Crystal, Symmetry, Case, Functional, Remark, Result, measured
C₁₀H₇N₃, P1̄, -1.2% (010) biaxial strain, HSE12s, -, calculated bandgap 3.04 eV, -
LaBiH₂I₄, C2/m, -, rVV10, -, D_calc 6.024 g cm⁻³; nearest-neighbor distance averaged over all atoms 2.829 Å; unit-cell edge length a 32.05 Å; cell parameter along the b axis 4.183 Å; c-axis length 7.241 Å; conventional-cell β 103.1 °, -
C₅H₉I₄Hg₂NO₂, P1, -, SevenNet-0+D3(BJ) (machine-learned potential), -, softest optical mode frequency at q = 0 (negative if unstable) 16.62 cm-1, -
HfNb₉, P4/mmm, -, WC, -, density of electronic states g(E) within roughly 0.2 eV on either side of the Fermi level 1.576 states/eV per atom, -
La₃RhTe₂, I4/mmm, -, TM, -, mean atomic volume 31.3 Å3/atom, -
Cs₂HgS₂, C2/m, -, PBEsol, -, directional harmonic mean hole mass ⟨1/mh*⟩⁻¹ 1.011 m_0, -
Ta3ZrW2C3, P3m1, -, MACE-MPA-0 (machine-learned potential), doubtful: the cell is unstable against strain in DFT, modulus of rigidity (Hill average) 88.99 GPa; Young's modulus (Voigt–Reuss–Hill average) 238.8 GPa; C11 434.2 GPa; C12 165.0 GPa; C13 163.7 GPa; C33 407.6 GPa, -
Sc₂Se₃, Fddd, "(001) in-plane biaxial strain of +2%, no out-of-plane cell relaxation", GLLB-SC, -, calculated lowest direct bandgap 1.843 eV, unstrained Sc2Se3 (Fddd): band gap 2.13 eV
La₂ScGaO₆, C2/m, same cell size and shape as La₂ScAlO₆, PBEsol, -, calculated bandgap 4.06 eV, -
double perovskite Ba₂YSbO₆, -, "[110], [001] shear strain component = +6.75%", HSE06, doubtful, directional harmonic mean hole mass ⟨1/mh*⟩⁻¹ 1.453 m_0, -
La2SbBr2, P-3m1, -, r²SCAN+D3(BJ), -, density of electronic states g(E) within roughly 0.2 eV on either side of the Fermi level 0.390 states/eV per atom, -
hexagonal TaSi₂, -, +1.5% (0001) biaxial strain, r²SCAN, -, mean atomic volume 14.8 Å3/atom, unstrained TaSi2 (P6422): volume 14.47 Å³/atom (diffraction)
CaLiGa3, I-4m2, -1.5% uniaxial strain along [100], PET-OMAD-S (machine-learned potential), -, E_strained − E_unstrained 0.894 meV/atom; axial stress under uniaxial loading (tensile positive) -0.953 GPa, -
PtAg, R3̄m, -0.5% (0001) biaxial strain, r²SCAN, -, (0001) out-of-plane strain 0.487 %, -
cyclohexasulfur (S), -, "(112̄0) in-plane biaxial strain of -2.25%, no out-of-plane cell relaxation", r²SCAN+D3(BJ), -, median of the optical transition energies 5.794 eV; E_strained − E_unstrained 3.117 meV/atom; ⟨σ∥⟩ (tension positive) -0.880 GPa, -
CoNiAs, F4̄3m, -, PBEsol, -, C44 76.34 GPa; Voigt-Reuss-Hill Poisson ratio ν_VRH 0.398; isotropic aggregate VP 5.413 km/s; aggregate shear-wave velocity VS 2.226 km/s; θD from the mean sound velocity 320.8 K, -
BaCu₂SnGe, I4mm, +1.2% (001) biaxial strain, r²SCAN, -, calculated bandgap 0.00 eV, -
TaCu₃, Fm3̄m, -, r²SCAN, -, E_f 0.11 eV/atom, -
Fe₇Al₂, P3̄m1, at 2.5 GPa, OFR2, -, density of electronic states g(E) within roughly 0.2 eV on either side of the Fermi level 0.708 states/eV per atom; spin polarization near the Fermi level -19.96 %; largest single-site spin moment (m_max) 2.322 Bohr magnetons, -
Ni3CuAl6, P3m1, -, r²SCAN+rVV10, doubtful: it includes the strain energy of another functional's geometry, E_f -0.55 eV/atom, -
MgHg₃S₂Se₂, R3̄m, same cell size and shape as MgPb₃S₂Se₂, PBEsol, -, density of electronic states g(E) within roughly 0.2 eV on either side of the Fermi level 0.492 states/eV per atom, -
C22H17N, C2, at 1 GPa, TPSSh, -, calculated lowest direct bandgap 3.533 eV, -
ordered Sn₀.₅Ge₁.₅C₃, I4̄m2, -, GFN1-xTB (tight binding), -, "C33 336.0 GPa; C44 139.2 GPa; Voigt-Reuss-Hill Poisson ratio ν_VRH 0.253; hardness (Vickers, empirical estimate) 17.30 GPa; isotropic aggregate VP 7.576 km/s; aggregate shear-wave velocity VS 4.358 km/s", -
Mg₂SnSiN₄, I4̄2m, "uniaxial strain ∥ [001]: +1%, transverse dimensions constant", DSH, -, calculated lowest direct bandgap 3.691 eV; median of the optical transition energies 9.284 eV, -
Ca₃SiO, Imma, -, GW (G0W0 from r²SCAN), -, calculated bandgap 0.96 eV, "band gap 0.87 eV (powder, diffuse reflectance)"
Fe₃Pt₂Co₅, P4/mmm, -, LDA+SOC, doubtful, density of electronic states g(E) within roughly 0.2 eV on either side of the Fermi level 0.983 states/eV per atom, -
BaPb₅, P6/mmm, -, HSE06, -, mean atomic volume 33.2 Å3/atom, -
Ba₄Pt, Pm3̄m, -0.75% (001) biaxial strain, r²SCAN+rVV10, -, density of electronic states g(E) within roughly 0.2 eV on either side of the Fermi level 0.731 states/eV per atom; E_strained − E_unstrained 0.674 meV/atom; ⟨σ∥⟩ (tension positive) -0.299 GPa, -
SrEu₄Mg, P4/mmm, same cell size and shape as SrCa₄Mg, HISS, -, net magnetization 5.03 μB/atom, -
MgRh₂Zn₃Si₂, P3m1, -, PET-OMat-S (machine-learned potential), -, mean atomic volume 15.3 Å3/atom, -
Hf₂TlC MAX phase, -, under uniaxial strain of -1.5% in the [0001] direction, v2-sregTM, -, density of electronic states g(E) within roughly 0.2 eV on either side of the Fermi level 0.248 states/eV per atom, -
CsSnF₃, R3c, -, r²SCAN, -, E_f -2.68 eV/atom, -